First-principles data

rhombohedral Al4C3 (R-3m) | DFT (r2SCAN) | length of lattice vector a 3.334 Å | c-axis length 24.92 Å | density 2.988 g/cm³ | average nearest-neighbor distance ⟨d_NN⟩ 1.961 Å | shortest center-to-vertex distance in the C coordination polyhedron 1.914 Å | maximum first-shell C–neighbour separation r_max 2.166 Å [lab value: a = 3.33, c = 24.94 Å (D71), density 2.95 g/cm³ (hexagonal, 298 K)]
CoPb2I6 (C2/m, monoclinic) | r²SCAN+rVV10 | length of lattice vector a 16.20 Å | lattice parameter b 4.319 Å | c-axis length 10.40 Å | density 5.808 g/cm³ | average nearest-neighbor distance ⟨d_NN⟩ 2.992 Å | lattice parameter β (conventional cell) 104.2 degrees
Ni2In3 (P-3m1, trigonal), (11-20) in-plane biaxial strain of -1% | DFT (r2SCAN) | length of lattice vector a 4.351 Å | c-axis length 5.257 Å | density 8.818 g/cm³ | average nearest-neighbor distance ⟨d_NN⟩ 2.606 Å | shortest center-to-vertex distance in the In coordination polyhedron 2.603 Å | maximum first-shell In–neighbour separation r_max 3.149 Å [lab value: unstrained Ni2In3 (P-3m1): a = 4.387, c = 5.295 Å (diffraction)]
ZrCu2Ga (Fm-3m, cubic) | DFT (r2SCAN) | length of lattice vector a 6.180 Å | density 8.105 g/cm³ | average nearest-neighbor distance ⟨d_NN⟩ 2.676 Å